DFT results

formula	space group	functional	remark	result	expt.
LiWCl6	R3	HSE06 hybrid DFT	-	calculated band gap 1.1 eV	-
Li2SrSnS4	I-42m	r2SCAN+rVV10	-	volume 22 Å³/atom	volume = 21.94 Å³/atom (296 K, diffraction)
Ba3Hf2O7	I4/mmm	HSE06 hybrid DFT	-	formation energy -3.3 eV/atom	-
Ti3Rh	#123	GGA-PBE	-	volume 16 Å³/atom	-
potassium tetrathiovanadate	#217	GGA-PBE	-	volume 29 Å³/atom	K3VS4 (Pnma): volume = 27.56 Å³/atom (diffraction)
Cs2LuAuBr6	Fm-3m	r2SCAN+rVV10	-	volume 34 Å³/atom	-
Mg2VO4	P4122	r2SCAN+U	the magnetic order is undecided	largest atomic moment 0.80 μB; magnetisation 0.16 T; lead of parallel spins over the best other order 0.0 meV per magnetic atom	-
NaSrFe2O6	#123	r2SCAN+U	-	volume 11 Å³/atom	-
WSiI2Cl5	#11	r2SCAN+U+rVV10	-	largest atomic moment 1.88 μB; magnetisation 0.00 T; lead of parallel spins over the best other order -164.8 meV per magnetic atom	-
HSi3O5F	Ama2	r2SCAN meta-GGA	-	volume 21 Å³/atom	-
rubidium niobate	#74	r2SCAN+rVV10	-	formation energy -2.7 eV/atom	-
La3MgAlS7	#173	HSE06 hybrid DFT	-	calculated least direct gap 3.64 eV; density 4.16 g/cm³; energy above competing phases -13 meV/atom	-
Li2TbMg4	#139	r2SCAN meta-GGA	4f moments left out	net magnetic moment 0.0 μB/atom	-
Ca2PbIrO6	#7	r2SCAN meta-GGA	-	formation energy -1.9 eV/atom	-
Zr3N4	I4/mmm	GGA-PBE	-	density 5.92 g/cm³; energy above competing phases 196 meV/atom; cohesive energy 7.01 eV/atom; states at Fermi level 0.22 per eV per atom	Zr3N4 (cubic (c-Zr3N4), I-43d): density = 7.15 g/cm³
dicalcium ferrite	#121	r2SCAN+U+rVV10	-	formation energy -2.3 eV/atom	Ca2Fe2O5 (Pnma): formation enthalpy = -2140 kJ/mol (298 K, thermochemical tables)